trigonal F6 In1 Sb1 V1 (space group P3, trigonal), +2% equibiaxial strain in (0001), other strain components zero by r2SCAN+rVV10 → highest spin moment of any atom 2.361 μ_B, ΔE vs. the undeformed cell 4.350 meV atom⁻¹, mean biaxial stress (tension positive) 2.062 GPa
triclinic nickel tungstate (NiWO$_{4}$) (space group P$\bar{1}$, triclinic) by BEEF-vdW (remark: not the ground state) → highest spin moment of any atom 1.566 μ_B [experimental value: NiWO4 (P2/c): ordered moment = 2.25 μB (single crystal, for Ni, single-crystal neutron diffraction)]
EuLa2O4I (space group P4/mmm) by LDA+U → highest spin moment of any atom 5.960 μ_B
trigonal C4 Cr1 Si1 Ti2 (space group P3m1, trigonal) by r²SCAN → highest spin moment of any atom 1.873 μ_B
Ni2GeO4 (space group Fd-3m), +1% biaxial strain in the (001) plane by HSE06 → highest spin moment of any atom 1.741 μ_B, ΔE vs. the undeformed cell 1.958 meV atom⁻¹, mean biaxial stress (tension positive) 3.110 GPa [experimental value: unstrained Ni2GeO4 (cubic, Fd-3m): ordered moment = 2.2 μB (for Ni, 4.2 K)]
LuFeNO (space group P4/mmm) by M06-SX → highest spin moment of any atom 3.665 μ_B
rhombohedral Cl6 Mn1 Na2 Sn1 (space group R3, rhombohedral) by PBEsol+SOC → highest spin moment of any atom 4.427 μ_B, largest magnitude of the atomic orbital moment μ$_{L}$ 0.004 μ_B
trigonal O6 Pb1 Ru1 Te1 (space group P312, trigonal), biaxial ε$_{∥}$ = -2%, (0001) plane by HSE06 → highest spin moment of any atom 1.300 μ_B, ΔE vs. the undeformed cell 10.72 meV atom⁻¹, mean biaxial stress (tension positive) -6.059 GPa